First-principles data

Within EV93, lanthanum titanium trioxide in #74 (keeping the LaGaO3 lattice) is found to have a density of states within about 0.2 eV of the Fermi level of 0.460 states/eV per atom.
SnPtS2Te2 in P2/m (on the lattice of TiPtS2Te2) was studied in r2SCAN+D3(BJ), where its density of states within about 0.2 eV of the Fermi level equals 0.250 states/eV per atom.
Within r²SCAN, Co1 Ni1 Si2 in #26 (+1% isotropic strain within the (001) plane) is found to have a density of states within about 0.2 eV of the Fermi level of 0.311 states/eV per atom, an energy relative to the unstrained cell of 2.144 meV/atom and a mean in-plane stress, positive in tension of 2.809 GPa.
Hf5Fe4Ga in P4/mmm was studied in HISS, where its density of states within about 0.2 eV of the Fermi level equals 0.260 states/eV per atom and its largest spin moment on one atom equals 1.689 μB.
Within BEEF-vdW, Li1 Ni1 Sc2 in #123 (keeping the MgSc2Ni lattice) is found to have a density of states within about 0.2 eV of the Fermi level of 0.918 states/eV per atom and a mean Fermi velocity of 2.811 10⁵ m/s.
Ag2 Co1 La4 in #12 (at p = 4 GPa) was studied in PBEsol, where its density of states within about 0.2 eV of the Fermi level equals 0.948 states/eV per atom.
Al1 C2 O1 Ti4 in #187 (keeping the Ti4GaC2O lattice) was studied in r2SCAN+rVV10, where its density of states within about 0.2 eV of the Fermi level equals 0.358 states/eV per atom.
Within PBEsol, a 2D form of Hf4 Se3 Te5 (strained -0.75% along both in-plane axes) is found to have a density of states within about 0.2 eV of the Fermi level of 0.269 states/eV per atom, an energy relative to the unstrained cell of 1.202 meV/atom and a mean in-plane stress, positive in tension of -0.505 N/m.
Fe2 P4 Rh1 Ru1 in #6 was studied in r²SCAN (remark: doubtful), where its density of states within about 0.2 eV of the Fermi level equals 0.237 states/eV per atom and its spin polarisation near the Fermi level equals 19.38 %.
LaCo2As2 in I4/mmm was studied in HSE03, where its density of states within about 0.2 eV of the Fermi level equals 0.326 states/eV per atom, its spin polarisation near the Fermi level equals -24.13 % and its largest spin moment on one atom equals 1.320 μB.
Within LDA, Cl6 Cu2 Mo1 in #148 (+1.5% isotropic strain within the (0001) plane) is found to have a density of states within about 0.2 eV of the Fermi level of 0.492 states/eV per atom, a spin polarisation near the Fermi level of 99.99 % and a largest spin moment on one atom of 1.643 μB.
HfVMo2N4 in P3m1 was studied in r²SCAN (remark: doubtful: the average over energy may be far from the value at the Fermi level itself, and can even change the other way), where its density of states within about 0.2 eV of the Fermi level equals 0.444 states/eV per atom.
Within PBEsol, In3 La3 Si1 in #44 (remark: doubtful: the average over energy may be far from the value at the Fermi level itself, and can even change the other way) is found to have a density of states within about 0.2 eV of the Fermi level of 0.932 states/eV per atom.
CsCl-type RhTi was studied in LDA, where its density of states within about 0.2 eV of the Fermi level equals 1.395 states/eV per atom and its mean Fermi velocity equals 3.517 10⁵ m/s.
TmMn2Ge2 in I4/mmm was studied in PBEsol, where its density of states within about 0.2 eV of the Fermi level equals 2.440 states/eV per atom, its spin polarisation near the Fermi level equals -80.67 % and its largest spin moment on one atom equals 2.030 μB. Experimentally, it has an ordered moment of 6.63 μB (polycrystal, for Tm, 2 K, neutron powder diffraction).
Cd4 Co3 Fe1 in #123 was studied in WC, where its density of states within about 0.2 eV of the Fermi level equals 1.583 states/eV per atom, its spin polarisation near the Fermi level equals -79.86 % and its largest spin moment on one atom equals 2.525 μB.
Fe1 In4 Sc2 Sn2 in #139 was studied in r²SCAN, where its density of states within about 0.2 eV of the Fermi level equals 0.406 states/eV per atom, its shear modulus (Hill average) equals 25.37 GPa, its Young's modulus (Hill average) equals 68.43 GPa, its elastic constant C11 equals 123.7 GPa, its elastic constant C12 equals 33.76 GPa and its elastic constant C13 equals 59.40 GPa.
Mn2 Sm1 Sn2 in #139 was studied in PBEsol, where its density of states within about 0.2 eV of the Fermi level equals 2.718 states/eV per atom, its spin polarisation near the Fermi level equals 78.80 % and its largest spin moment on one atom equals 5.678 μB.
Nb2Se3 in P21/m was studied in HSE06, where its density of states within about 0.2 eV of the Fermi level equals 0.272 states/eV per atom.
Ni3 Se4 V1 in #111 (+2% biaxial (001) strain at constant perpendicular cell length) was studied in HSEsol, where its density of states within about 0.2 eV of the Fermi level equals 0.725 states/eV per atom, its energy relative to the unstrained cell equals 4.732 meV/atom and its mean in-plane stress, positive in tension equals 1.899 GPa.
Ir1 O4 Pb2 in #139 was studied in BLYP, where its density of states within about 0.2 eV of the Fermi level equals 0.536 states/eV per atom.
Within OFR2, A15 Ta3Sn (+1% axial strain in the [111] direction) is found to have a density of states within about 0.2 eV of the Fermi level of 1.125 states/eV per atom.
Si1 V5 in #65 (+1% isotropic strain within the (001) plane) was studied in r²SCAN, where its density of states within about 0.2 eV of the Fermi level equals 0.818 states/eV per atom, its energy relative to the unstrained cell equals 1.966 meV/atom and its mean in-plane stress, positive in tension equals 2.733 GPa.
Within HSE06, Ti2Co3NiSi4 in C222 is found to have a density of states within about 0.2 eV of the Fermi level of 0.372 states/eV per atom.